Calculated properties

With hybrid DFT (HSE06), we obtain for Cs2SnI6 [Fm-3m] a calculated band gap of 1.0 eV.
Calculations on Ag3Au3O4 [R-3m] (under uniaxial strain of +2.4% in the [0001] direction) with DFT (r2SCAN) yield a calculated band gap of 0.0 eV.
With DFT (PBEsol), we obtain for Ba2MnS6U [Fm-3m] (under uniaxial strain of +1% in the [110] direction) (remark: doubtful: the gap is so narrow that the bands may be crossed or inverted) a calculated band gap of 0.1 eV.
With evGW0@r2SCAN, we obtain for Ba2O2S2Si [P2_1/m] a calculated band gap of 5.2 eV.
Calculations on CdGa4Se7 [C2/c] with DFT (LDA) yield a calculated band gap of 0.0 eV.
Calculations on Cl6MgTi [R-3] with DFT (LDA) yield a calculated band gap of 1.9 eV.
With DFT (r2SCAN), we obtain for In2Ga2BAs5 [Cm] (+1% uniaxial strain along [100]) a calculated band gap of 0.4 eV.
Calculations on Ag3Cu4Sn3 [P3m1] with MS-PBEl yield a calculated band gap of 0.0 eV.
With B1WC, we obtain for H6Mg2Ru [Fm-3m] (under uniaxial strain of +1% in the [111] direction) a calculated band gap of 4.4 eV.
With DFT (r2SCAN), we obtain for Al3LaPd2RhY2 [Amm2] (under uniaxial strain of +1.5% in the [001] direction) a calculated band gap of 0.0 eV.
Calculations on O4TaY [P-4m2] (at p = 5 GPa) with GW (G₀W₀@LDA) yield a calculated band gap of 3.9 eV. When O4TaY (phase not stated) at ambient pressure is measured, the optical gap is 5.0 eV (luminescence excitation spectrum).
Calculations on SrLaF5 [P4/mmm] with GW (G₀W₀@PBEsol) yield a calculated band gap of 8.6 eV.
With hybrid DFT (HSE06), we obtain for Ag2AuSn4 [C2/m] (-1.5% equibiaxial strain in (001)) a calculated band gap of 0.0 eV.
Calculations on AgMg3Y4 [P4/mmm] (fixed Mg3La4Ag cell) with hybrid DFT (HSE06) yield a calculated band gap of 0.0 eV.
Calculations on CoCu2Ti4 [R-3m] with HISS yield a calculated band gap of 0.0 eV.
With HSE03, we obtain for Ag5Mg3 [C2/m] (fixed Ag5Ga3 cell) a calculated band gap of 0.0 eV.
With CAM-B3LYP, we obtain for B2GaP3 [Imm2] a calculated band gap of 4.1 eV.
Calculations on Cl5Sb [P6_3/mmc] with HSE06+D3 yield a calculated band gap of 3.2 eV.
With HISS+SOC, we obtain for PW [I4_1md] a calculated band gap of 0.0 eV. Measurements on PW (Pnma) find a band gap of 0 eV (a metal, no gap).
With MGGAC, we obtain for Fe4NiPd3 [I4/mmm] (+1.6% equibiaxial strain in (001)) a calculated band gap of 0.0 eV.
Calculations on Cu2GePSc [I4mm] (fixed YCu2GeP cell) with HSEsol yield a calculated band gap of 0.0 eV.
With N12-SX, we obtain for Nb4O12PbSr [P2/m] (fixed BaSrNb4O12 cell) a calculated band gap of 4.1 eV.
With r2SCAN+rVV10, we obtain for YLu5Ru4Ni2 [I4/mmm] a calculated band gap of 0.0 eV.
With hybrid DFT (HSE06), we obtain for KAlSe2 [I-42d] a calculated band gap of 3.8 eV.
With DFT (PBEsol), we obtain for O5Pt2Y2 [P4_2/m] a calculated band gap of 1.9 eV.
With HSE06+D3, we obtain for Sn2PtS6 [C2/m] a calculated band gap of 2.3 eV.
With hybrid DFT (HSE06), we obtain for BaO4Sr3 [Cmmm] a calculated band gap of 4.2 eV.
Calculations on Br3Cs2I2Tl3 [C2/m] with MVS yield a calculated band gap of 3.1 eV.
Calculations on Co2Cu3Au3 [P2/m] with PBEsol+DMFT yield a calculated band gap of 0.0 eV.
With HSE06+D3(BJ), we obtain for CCl2Er2 [P-3m1] a calculated band gap of 1.4 eV.
With hybrid DFT (HSE06), we obtain for Al3Cu2Ni2 [I4mm] (+2.4% (001) biaxial strain, out-of-plane dimension fixed) a calculated band gap of 0.0 eV.
Calculations on BiSbSeTe2 [R3m] with HSE06+D3(BJ) yield a calculated band gap of 0.4 eV.